{"formula": "ordered Mg₀.₅Cd₀.₅S", "sg": "#156", "xc": "r2SCAN meta-GGA", "formation enthalpy [eV per atom]": -1.2}
{"formula": "LiRaF3", "sg": "Pm-3m", "xc": "HSE06, on the structure from r2SCAN, of the electrons alone", "index of refraction calculated with HSE06": 1.578, "HSE06 birefringence": 0.000}
{"formula": "ZnGaBS₄", "sg": "#82", "case": "temperature: 300, doping: 19", "xc": "r2SCAN meta-GGA", "conductivity effective mass m*c for 10¹⁹ cm⁻³ n-type doping at 300 K [m₀]": 0.30, "electron Fermi-surface complexity factor (carrier density 10¹⁹ cm⁻³, T = 300 K)": 1.5, "maximum n-type power factor along the best axis at 300 K (τ = 10 fs) [μW/(cm K²)]": 6.5, "transport effective mass at a hole density of 10¹⁹ cm⁻³ and 300 K [m₀]": 1.34, "Nv*K* (p-type, 10¹⁹ cm⁻³, 300 K)": 5.4, "doping-optimized p-type power factor along the most favorable axis at 300 K for a 10 fs scattering time [μW/(cm K²)]": 28.7}
{"formula": "SiBr2", "sg": "Pnma", "xc": "HSE06 hybrid DFT", "calculated band gap [eV]": 2.6}
{"formula": "Ba2LaTaO6", "sg": "C2/m", "xc": "G₀W₀@r2SCAN", "smallest vertical quasi-particle gap at the G₀W₀ level with an r²SCAN reference [eV]": 5.57, "lowest direct bandgap relative to the fundamental bandgap (one-shot GW from r2SCAN) [eV]": 0.10}
{"formula": "NbHSeS", "sg": "#186", "xc": "r2SCAN meta-GGA", "electron DOS mass [m₀]": 2.24, "smallest principal value of the conduction-band effective mass tensor [m₀]": 0.57, "largest principal value of the conduction-band effective mass tensor [m₀]": 0.79, "energy separation to the next conduction band at the CBM [eV]": 0.53, "hole DOS mass [m₀]": 2.68, "hole effective mass in the lightest direction [m₀]": 0.79}
{"formula": "Tl₂SnF₆", "sg": "#164", "xc": "DFT (PBEsol)", "formation enthalpy [eV per atom]": -2.2}
{"formula": "ThPd2", "sg": "I4/mmm", "xc": "DFT (PBE)", "volumetric mass density [g/cm^3]": 11.61, "E_compound − E_competing phases [meV/atom]": 7, "cohesive energy [eV per atom]": 5.46, "density of states at the Fermi energy [per eV per atom]": 0.41}
{"formula": "Zr₅RuSb₃", "sg": "#189", "case": "spin polarisation off", "xc": "r2SCAN meta-GGA", "volumetric mass density [g/cm^3]": 7.98, "cohesive energy [eV per atom]": 5.44, "density of states at the Fermi energy [per eV per atom]": 0.693}
{"formula": "Rb2MgBiBr", "sg": "P4/nmm", "xc": "rev-vdW-DF2", "volumetric mass density [g/cm^3]": 4.19}
{"formula": "TaSiP", "sg": "#129", "xc": "anisotropic Eliashberg theory in PBEsol", "anisotropic Eliashberg Tc [K]": 0.0}
{"formula": "half-Heusler LiInSn", "sg": "F-43m", "xc": "r2SCAN meta-GGA", "formation enthalpy [eV per atom]": -0.3}
{"formula": "Si-wadeite (potassium tetrasilicate)", "case": "temperature: 300, bands: hse06, carriers: holes, doping: 19", "xc": "r2SCAN's bands fitted to HSE06's (with spin-orbit coupling)", "HSE06+SOC band gap of the bands used [eV]": 6.65}
{"formula": "Mg₂Zn₂Ta₂O₉", "sg": "#147", "case": "spin polarisation off", "xc": "r2SCAN+rVV10", "cell volume per atom [A^3/atom]": 11}
{"formula": "CsAu₄Cd₄", "sg": "#123", "xc": "r2SCAN+rVV10", "volumetric mass density [g/cm^3]": 10.91, "cohesive energy [eV per atom]": 2.53, "density of states at the Fermi energy [per eV per atom]": 0.32}
{"formula": "Tl₁₈VO₄(PO₄)₅", "sg": "#143", "xc": "r2SCAN+rVV10", "pressure derivative of the average refractive index (dn/dP) [10⁻³ per GPa]": 87.19, "maximum stress-optic constant C [per TPa]": 32.46, "highest AO figure of merit for longitudinal acoustic waves [10⁻¹⁵ s³/kg]": 268.7, "maximum n⁷p²/(ρv) for Brillouin scattering [10⁻⁹ m² s/kg]": 2143.8}
{"formula": "NaZn4P3", "sg": "R-3m", "xc": "HSE06 hybrid DFT", "calculated band gap [eV]": 1.1}
{"formula": "PbSn2Se3", "sg": "Cmc21", "xc": "r2SCAN+rVV10", "formation enthalpy [eV per atom]": -0.5}
{"formula": "Li₂IrAs", "sg": "#216", "xc": "DFT (PBE)", "formation enthalpy [eV per atom]": -0.4}
{"formula": "SrCa₂Mg₆N₆", "sg": "#162", "xc": "r2SCAN meta-GGA", "formation enthalpy [eV per atom]": -0.9}
{"formula": "cobalt ditelluride", "sg": "#166", "measured": "CoTe2 (Pnnm): volume 21.60 Å³/atom (diffraction)", "xc": "r2SCAN+rVV10", "cell volume per atom [A^3/atom]": 23}
{"formula": "Cs₂LiF₃", "sg": "#63", "xc": "r2SCAN meta-GGA", "calculated band gap [eV]": 6.6}
{"formula": "YOs₄Sb₁₂", "sg": "#204", "xc": "r2SCAN meta-GGA", "volumetric mass density [g/cm^3]": 9.37, "E_compound − E_competing phases [meV/atom]": 35, "cohesive energy [eV per atom]": 4.12, "density of states at the Fermi energy [per eV per atom]": 0.61}
{"formula": "PdCdBi", "sg": "#216", "xc": "r2SCAN meta-GGA", "calculated band gap [eV]": 0.0}
{"formula": "KNaMg₂As₂", "sg": "#99", "xc": "DD-r2SCANH with spin-orbit coupling", "calculated band gap [eV]": 2.2}
{"formula": "YAuZn", "sg": "#62", "xc": "DFT (PBEsol)", "total magnetic moment per atom [μB per atom]": 0.0}
{"formula": "Ca₃LaPd₄", "sg": "#229", "xc": "r2SCAN, at 300 K with vibrations", "V(300 K) from r2SCAN with phonon contributions [A^3/atom]": 22.69}
{"formula": "half-Heusler MgNiBi", "xc": "phonons alone in r2SCAN, at 300 K", "mean free path of conduction electrons at 300 K with the r2SCAN meta-GGA [nm]": 11.4}
{"formula": "Na2TaAsO6", "sg": "Fm-3m", "xc": "r2SCAN meta-GGA", "volumetric mass density [g/cm^3]": 6.14, "E_compound − E_competing phases [meV/atom]": 70, "cohesive energy [eV per atom]": 5.20}
{"formula": "Heusler Fe₂MnSi", "measured": "volume 10.92 Å³/atom (diffraction)", "xc": "r2SCAN meta-GGA", "cell volume per atom [A^3/atom]": 11}
{"formula": "Cs₂KAlBr₆", "sg": "#225", "xc": "r2SCAN+rVV10", "formation enthalpy [eV per atom]": -1.8}
{"formula": "ZrSi2-type hafnium digermanide", "measured": "superconducting temperature 2.2 K", "xc": "isotropic Eliashberg theory in PBEsol", "isotropic Eliashberg Tc [K]": 0.0}